Simulation summary

Compound & Space group & Case & Theory & Remark & Result & measured \\
\hline
Rb$_{2}$PbSeSO$_{6}$ & R-3m, #166 & - & DFT-HSE06 & - & calculated band gap 4.53 eV & - \\
Hg3S2Te & I-4m2 & - & Stillinger-Weber (force field) & - & volume 27.7 Å³ per atom & - \\
layered perovskite Li$_{2}$La$_{2}$Ti$_{3}$O$_{10}$ & - & at 4 GPa & DFT-PBEsol & - & change in volume -3.283 % & - \\
InGaAlSb3 & P3m1 & - & DFT-PBEsol & - & lattice constant a 4.435 Å; lattice constant c 10.86 Å; density 5.178 g/cm³; mean distance to the nearest neighbour 2.683 Å & - \\
LaScO$_{3}$ & P3m1, #156 & - & DFT-PBEsol & - & calculated band gap 3.54 eV & LaScO3 (Pnma): band gap = 6.0 eV (onset of optical conductivity) \\
SnGe$_{2}$ & P6/mmm, #191 & - & GFN1-xTB (tight binding) & - & energy relative to the P3m1 structure 69.09 meV/atom & - \\
Sn2CGe & Pmn21 & - & PET-OMAD-S (machine-learned potential) & - & volume 21.2 Å³ per atom & - \\
Ca3SnO & Pm-3m & on the lattice of Sr3SnO & DFT-HSE06 & - & calculated smallest direct gap 0.600 eV & - \\
SiGe$_{5}$ & I-4m2, #119 & at 3 GPa & PET-OMAD-S (machine-learned potential) & without LO-TO splitting & top optical phonon 399 cm⁻¹ & - \\
ordered W$_{0.5}$Mo$_{0.5}$O$_{3}$ & - & 2D slab, +4.5% biaxial strain in its plane & rVV10 & doubtful & electron affinity 7.04 eV & - \\
HfTaMo$_{2}$Si$_{4}$ & Pmmm, #47 & - & DFT-PBE & - & volume 15.5 Å³ per atom & - \\
GaAlNAs & P3m1 & - & DFT-PBE & - & volume 16.9 Å³ per atom & - \\